Simulation summary

| Formula | Space group | System | Functional | Remark | Result | measured |
|---|---|---|---|---|---|---|
| TiMoN | I-4m2 | +1.6% biaxial strain in the (001) plane, other dimensions held | DFT-LDA | - | density of states within about 0.2 eV of the Fermi level 0.589 states/eV per atom | - |
| AgWO3 | Pm-3m | - | DFT (r2SCAN) | - | computed band gap 0.00 eV | - |
| SnSiO4 | P21 | - | hybrid DFT (HSE06) | - | computed smallest direct gap 5.000 eV | - |
| BaMgGe | F-43m | - | DFT-LDA | - | lowest optical phonon at the zone centre (negative if imaginary) 151.1 cm⁻¹ | - |
| SrSn2As2 | R-3m | -0.8% biaxial strain in the (0001) plane | MACE-MPA-0 (machine-learned potential) | - | energy relative to the unstrained cell 0.796 meV/atom; mean in-plane stress, positive in tension -0.558 GPa | - |
| Ba2ZnTeO6 | Fm-3m | - | DFT (PBE) | doubtful: it includes the strain energy of another functional's geometry | energy of formation -1.90 eV per atom | - |
| Li2TaNbO6 | R-3 | -2.4% uniaxial strain along [0001] | DFT-LDA | - | mean electron mass 0.59 electron masses | - |
| rubidium hexabromoantimonate(IV) (Rb2SbBr6) | Fm-3m | -3% biaxial strain in the (001) plane, other dimensions held | DFT (PBEsol) | - | mean distance to the nearest neighbour 2.879 Å; shortest distance from Sb to its first shell of neighbours 2.657 Å; longest distance from Sb to its first shell of neighbours 2.673 Å | - |
| CaCdO2 | P4/mmm | - | DFT (PBE) | - | volume 14.9 Å³ per atom | - |
| CoNi2GeAl2 | P4mm | +1.2% uniaxial strain along [110] | DFT (PBE) | - | mean transverse strain -0.388 % | - |
| CuAl3 | C2/m | - | RPBE | - | volume 15.3 Å³ per atom | - |
| Pb2HfSnO6 | Pmm2 | - | DFT (r2SCAN) | - | mean electron mass 0.35 electron masses | - |
| wurtzite gallium phosphide | - | - | PBE0 | - | computed band gap 2.90 eV | GaP (P63mc): band gap = 2.19 eV (nanostructure, film, 10 K, photoluminescence excitation) |
| In3AlN4 | C2/m | +2% uniaxial strain along [001], other dimensions held | PET-OMAD-S (machine-learned potential) | - | energy relative to the unstrained cell 3.704 meV/atom; uniaxial stress, positive in tension 4.887 GPa | - |
| ScAl3N4 | Cm | +2% biaxial strain in the (100) plane, other dimensions held | PET-OMat-S (machine-learned potential) | - | energy relative to the unstrained cell 11.86 meV/atom; mean in-plane stress, positive in tension 7.832 GPa | - |
| In2AlP2Sb | I-4m2 | +1.5% biaxial strain in the (001) plane | DFT-LDA | - | energy relative to the unstrained cell 3.119 meV/atom; mean in-plane stress, positive in tension 1.258 GPa | - |
| Ga4TeSe2S | P3m1 | -3.6% biaxial strain in the (0001) plane | HSE06@PBE | - | computed smallest direct gap 1.214 eV | - |
| TiTa2C3 | P-3m1 | - | MACE-MPA-0 (machine-learned potential) | - | volume 10.8 Å³ per atom | - |
| nickel monosilicide (NiSi) | Pmmn | - | DFT (PBE) | doubtful: it includes the strain energy of another functional's geometry | energy relative to the Pnma structure 46.24 meV/atom | - |
| ScInAl2O6 | R3 | - | DFT-LDA | - | computed smallest direct gap 3.477 eV | - |
| SrMgS2 | R-3m | +2% uniaxial strain along [11-20], other dimensions held | PET-MAD-S 1.6 (machine-learned potential) | - | energy relative to the unstrained cell 2.731 meV/atom; uniaxial stress, positive in tension 1.945 GPa | - |
| Cr4MoN5 | R-3m | - | MACE-MPA-0 (machine-learned potential) | - | energy of formation -0.35 eV per atom | - |
| MnAlO3 | P-1 | +1.2% biaxial strain in the (001) plane | DFT (PBE) | - | net moment 0.00 μB per atom | - |
| MoCo3GeSi3 | R3 | - | DFT (PBEsol) | - | lattice constant a 6.396 Å; lattice constant c 8.135 Å; density 7.425 g/cm³; mean distance to the nearest neighbour 2.322 Å; shortest distance from Mo to its first shell of neighbours 2.430 Å; longest distance from Mo to its first shell of neighbours 2.847 Å | - |
| In3Sn | Cm | - | DFT (PBEsol) | - | lowest optical phonon at the zone centre (negative if imaginary) 34.80 cm⁻¹ | - |
| RhAuSn2 | P-3m1 | - | PET-OMat-S (machine-learned potential) | - | energy of formation -0.35 eV per atom | - |
| carbon (C) | - | sheet, +2.4% biaxial strain in its plane | AIREBO (force field) | - | lowest optical phonon at the zone centre (negative if imaginary) 511.8 cm⁻¹ | - |
| GeSi3O8 | C2 | +1.6% uniaxial strain along [010] | PBEsol+D3 | - | mean electron mass 0.70 electron masses | - |
| Pt2GeSi | Pmm2 | - | PET-OMat-S (machine-learned potential) | without LO-TO splitting | top optical phonon 341 cm⁻¹ | - |
| PbSrHf2O6 | Pmm2 | - | HSE06@PBE | - | computed band gap 4.72 eV | - |
| CaSrNF | R3m | +1% biaxial strain in the (0001) plane | HSE06@PBE | - | computed band gap 2.90 eV | - |
| ZrTi3O8 | Cm | at 5 GPa | DFT (PBEsol) | - | computed band gap 2.85 eV | - |